wurtzite zinc oxide (P6_3mc, no. 186), +2% uniaxial deformation along [0001], cell otherwise fixed; PET-OMAD-S (machine-learned potential); strain-induced change in total energy 3.037 meV per atom; σ_uniaxial (tensile > 0) 4.145 GPa
ordered Mg0.5Zn0.5Se0.25Te0.75 (Fmm2, no. 42), uniaxial strain ∥ [100]: -1%; HSE06@PBE; calculated bandgap 2.28 eV
CdMgO3Zn (P3m1, no. 156), (0001)-plane biaxial strain: -3%; DFT-PBEsol; perpendicular strain ε⊥ along the (0001) normal 2.277 %
Cl12GaK4Ta (R-3m, no. 166); DFT-PBEsol; hole effective mass mh* harmonically averaged over directions 2.118 m_e
Sc8InGaAl2N12 (P-1); DFT-r2SCAN (remark: doubtful); total (electronic + ionic) dielectric constant 41.8
hexagonal Mg2Ni (P6222), -3% uniaxial strain along [0001], other dimensions held; DFT (LDA); average nearest-neighbor distance 2.565 Å; smallest first-neighbour distance of nickel 2.538 Å; maximum first-shell bond length around nickel 2.615 Å
GeNiPtSi (P2_1/m, no. 11); DFT-r2SCAN; atomic volume 14.3 Å³/atom
ordered CdS0.25Se0.5Te0.25 (P3m1, no. 156), (0001)-plane biaxial strain: -2%; PET-OMAD-S (machine-learned potential) (remark: without LO-TO splitting); highest optical phonon frequency at Γ 272 cm⁻¹
Mg6S7Zn (R-3m, no. 166), +1.5% uniaxial deformation along [0001], cell otherwise fixed; DFT-PBE; electron effective mass 0.41 m_e
ordered Mg0.5Zn0.5O (Pmn2_1, no. 31), (001)-plane biaxial strain: +0.8%; DFT-r2SCAN; calculated bandgap 2.29 eV; vs observed: Mg0.5Zn0.5O (alloy, P63mc): band gap 4.5 eV (film)
Ga5AlAs6 (Cm), +0.8% uniaxial strain along [001]; GFN1-xTB (tight binding); atomic volume 23.7 Å³/atom
BiO6Pb2Ta (R-3, no. 148); MACE-MPA-0 (machine-learned potential); atomic volume 15.6 Å³/atom